Calculated properties

Calculations on CoCuAl3 (space group #156) with CHGNet 0.3.0 (machine-learned potential) yield a mean atomic volume of 14.1 A^3/atom.
Calculations on Fe3GaO (space group Pm-3m) with DFT (PBEsol) yield a mean atomic volume of 10.7 A^3/atom.
Measurements on unstrained Ta2C (P-3m1) find a volume of 13.77 Å³/atom (293 K, diffraction). With DFT-LDA, we obtain for anti-CdI2-type tantalum hemicarbide (-1% biaxial strain in the (0001) plane) a mean atomic volume of 13.2 A^3/atom.
Measurements on unstrained CoFe (Pm-3m) find a volume of 11.66 Å³/atom (diffraction). With RPBE, we obtain for B2 CoFe (space group Pm-3m) (-1% uniaxial strain along [110]) a mean atomic volume of 11.9 A^3/atom.
With MACE-MPA-0 (machine-learned potential), we obtain for Sr2HfRuO6 (space group #12) (+2% biaxial strain in the (001) plane) a mean atomic volume of 13.5 A^3/atom.
With DFT (PBE), we obtain for ZnAl (space group #8) (+0.5% biaxial strain in the (001) plane) a mean atomic volume of 16.0 A^3/atom.
As measured, Cs (Im-3m) has a volume of 111.66 Å³/atom (78 K, diffraction). With r2SCAN meta-GGA, we obtain for Cs (space group Im-3m) a mean atomic volume of 122.6 A^3/atom.
With DFT (PBE), we obtain for PtNiSi2 (space group #31) (-2.4% biaxial strain in the (010) plane) a mean atomic volume of 13.6 A^3/atom.
Calculations on YSc2GaN4 (space group #139) (-2% biaxial strain in the (100) plane) with SevenNet-l3i5 (machine-learned potential) yield a mean atomic volume of 11.7 A^3/atom.
With DFT (PBE), we obtain for Ta2NbSi6 (space group #21) a mean atomic volume of 14.7 A^3/atom.
Calculations on Ni2GaBi (space group #31) with SevenNet-l3i5 (machine-learned potential) yield a mean atomic volume of 16.1 A^3/atom.
Calculations on Ca2Ag3VO6 (space group #70) with PBE+U yield a mean atomic volume of 13.2 A^3/atom.
With MACE-MPA-0 (machine-learned potential), we obtain for Mn2AlC2 (space group #65) (remark: doubtful: it relaxed to a cell whose proportions differ from the given one's by over 8%) a mean atomic volume of 8.6 A^3/atom.
Calculations on Sr2TiRuO6 (space group P4/mmm) (-2.25% biaxial strain in the (001) plane) with SevenNet-0 (machine-learned potential) yield a mean atomic volume of 12.1 A^3/atom.
Calculations on HfV4C3 (space group #194) with r2SCAN meta-GGA yield a mean atomic volume of 11.2 A^3/atom.
Calculations on Li6SiWO8 (space group #111) with DFT (PBE) yield a mean atomic volume of 19.1 A^3/atom.
With vdW-DF2, we obtain for SnZnS2 (space group #187) a mean atomic volume of 31.3 A^3/atom.
Calculations on CoPdBiAs (space group #25) with SevenNet-l3i5 (machine-learned potential) yield a mean atomic volume of 18.4 A^3/atom.
Experimentally, unstrained Se (P3121) has a volume of 27.26 Å³/atom (diffraction). With PBE+D3+SOC, we obtain for trigonal selenium (space group #152) (-1% uniaxial strain along [11-20]) (remark: doubtful: it relaxed to a cell whose proportions differ from the given one's by over 8%) a mean atomic volume of 24.8 A^3/atom.
Calculations on ordered Ni2Ge0.5Si0.5 (space group #187) with DFT (PBE) yield a mean atomic volume of 11.5 A^3/atom.
With PET-OMAD-S (machine-learned potential), we obtain for MoRu3 (space group P3m1) (+3% uniaxial strain along [0001]) a mean atomic volume of 14.0 A^3/atom.
As measured, Sn (Fd-3m) has a volume of 34.19 Å³/atom (diffraction). With MS2, we obtain for gray tin (tin) a mean atomic volume of 34.7 A^3/atom.
With PBE+U, we obtain for Gd3Cu8In (space group P63/mmc) a mean atomic volume of 17.6 A^3/atom.
With r2SCAN meta-GGA, we obtain for Ti3IrSi4 (space group #6) (-2.25% uniaxial strain along [100]) a mean atomic volume of 14.2 A^3/atom.
With DFT (PBEsol), we obtain for FeNiP2Br2 (space group #6) (at 3 GPa) a mean atomic volume of 16.1 A^3/atom.
Calculations on V3Mn (space group Cmmm) (+1.2% uniaxial strain along [001]) with PBE+rVV10L yield a mean atomic volume of 12.6 A^3/atom.
With LAK, we obtain for BaZnAsF (space group P4/nmm) a mean atomic volume of 22.2 A^3/atom.
With PBE+U, we obtain for Mn2SO6 (space group P42/mnm) a mean atomic volume of 10.0 A^3/atom.
With WC, we obtain for Zn3STe2 (space group #164) a mean atomic volume of 20.7 A^3/atom.
Experimentally, unstrained CuO (C2/c) has a volume of 10.13 Å³/atom (diffraction). Calculations on cupric oxide (space group #131) (+1.5% biaxial strain in the (001) plane) with DFT (PBE) yield a mean atomic volume of 11.5 A^3/atom.
As measured, Ga2Se3 (Cc) has a volume of 24.56 Å³/atom (diffraction). Calculations on gallium(III) selenide (space group #178) with PET-OMat-S (machine-learned potential) yield a mean atomic volume of 26.5 A^3/atom.
With DFT (PBEsol), we obtain for Cs4Si3Te3 (space group #42) a mean atomic volume of 41.0 A^3/atom.